{"compound": "SrCo3Al2", "space_group": "P6/mmm, No. 191", "method": "vdW-DF-cx", "net spin moment [μB per atom]": 0.29}
{"compound": "In2MnZnF6", "space_group": "Fm-3m, No. 225", "system": "+2% biaxial strain in the (110) plane", "method": "DFT (PBEsol)", "net spin moment [μB per atom]": 0.50}
{"compound": "MnCu2SnTe3Se", "space_group": "Cm, No. 8", "system": "on the lattice of MgCu2SnTe3Se", "method": "DFT (PBEsol)", "net spin moment [μB per atom]": 0.57}
{"compound": "BaSrMnWO6", "space_group": "F-43m", "method": "HSE06 hybrid DFT", "net spin moment [μB per atom]": 0.50}
{"compound": "Ti3Ag5", "space_group": "Amm2", "method": "DFT (PBEsol)", "net spin moment [μB per atom]": 0.28}
{"compound": "Mn3Pb", "space_group": "Fm-3m, No. 225", "system": "on the lattice of Mn3Ge", "method": "DFT-LDA", "remark": "doubtful", "net spin moment [μB per atom]": 0.28}
{"compound": "NbRhCo4", "space_group": "F-43m, No. 216", "method": "DFT-LDA", "net spin moment [μB per atom]": 0.86}
{"compound": "YTiAu2Ge2", "space_group": "P3m1, No. 156", "system": "on the lattice of YScAu2Ge2", "method": "AM05", "net spin moment [μB per atom]": 0.00}
{"compound": "CuC2N2S2", "space_group": "P-1, No. 2", "method": "r2SCAN+D3(BJ)", "remark": "not the ground state", "net spin moment [μB per atom]": 0.14}
{"compound": "Mn6SSe2Te3", "space_group": "Pm, No. 6", "method": "HSE06 hybrid DFT", "remark": "not the ground state", "net spin moment [μB per atom]": 2.50}
{"compound": "VFeCoGa", "space_group": "F-43m, No. 216", "method": "DFT-LDA", "net spin moment [μB per atom]": 0.22}
{"compound": "MnCo2Sn", "space_group": "Fm-3m", "system": "+3% biaxial strain in the (001) plane, other dimensions held", "measured": "MnCo2Sn (Fm-3m): net moment 1.26 μB/atom (at 5 K, by SQUID magnetometry, on a polycrystal)", "method": "DFT-LDA", "net spin moment [μB per atom]": 1.25}
{"compound": "Pb2FeNbO6", "space_group": "Fm-3m, No. 225", "method": "WC", "remark": "not the ground state", "net spin moment [μB per atom]": 0.49}
{"compound": "TaIrRhNi", "space_group": "Pmmm, No. 47", "system": "on the lattice of HfIrRhNi", "method": "PBEsol+SOC", "net spin moment [μB per atom]": 0.04}
{"compound": "CrAu4", "space_group": "I4/m, No. 87", "method": "HSE06 hybrid DFT", "remark": "not the ground state", "net spin moment [μB per atom]": 0.87}
{"compound": "Fe2CoGe", "space_group": "P4/mmm, No. 123", "measured": "Fe2CoGe (F-43m): saturation moment per atom 1.25 μB (polycrystal, 5 K, SQUID magnetometry at 5 T)", "method": "BEEF-vdW", "net spin moment [μB per atom]": 1.33}
{"compound": "MnFe2Si", "space_group": "Fm-3m", "system": "-0.8% biaxial strain in the (110) plane", "measured": "unstrained MnFe2Si (L2_1, Fm-3m): saturation moment per atom 0.44 μB", "method": "r2SCAN meta-GGA", "net spin moment [μB per atom]": 0.75}
{"compound": "wolframite-type nickel molybdate", "system": "-3% biaxial strain in the (001) plane, other dimensions held", "method": "r2SCAN meta-GGA", "remark": "not the ground state", "net spin moment [μB per atom]": 0.33}
{"compound": "GdSiO", "space_group": "C2/m, No. 12", "system": "-1% uniaxial strain along [11-20]", "method": "r2SCANh", "net spin moment [μB per atom]": 0.00}
{"compound": "Y2Co3RuP4", "space_group": "C222", "method": "HSE06 hybrid DFT", "net spin moment [μB per atom]": 0.25}
{"compound": "MnIrRhSn", "space_group": "Pmmm, No. 47", "system": "on the lattice of MnCoIrSn", "method": "r2SCAN meta-GGA", "remark": "doubtful: it relaxed to a cell whose proportions differ from the given one's by over 8%", "net spin moment [μB per atom]": 1.21}
{"compound": "Co4Ir2Ni3", "space_group": "C2/m", "method": "PBEsol+SOC", "net spin moment [μB per atom]": 0.93}
{"compound": "Ca2Mn3As2O2", "space_group": "I-4m2, No. 119", "method": "DFT (PBEsol)", "net spin moment [μB per atom]": 0.42}
{"compound": "Mn2CoSn", "space_group": "F-43m, No. 216", "system": "+2% biaxial strain in the (111) plane, other dimensions held", "measured": "unstrained Mn2CoSn (F-43m): saturation moment per atom 0.745 μB (polycrystal, 5 K, SQUID)", "method": "WC", "remark": "doubtful: the run may have ended in a false, metastable or unconverged electronic or spin state", "net spin moment [μB per atom]": 2.00}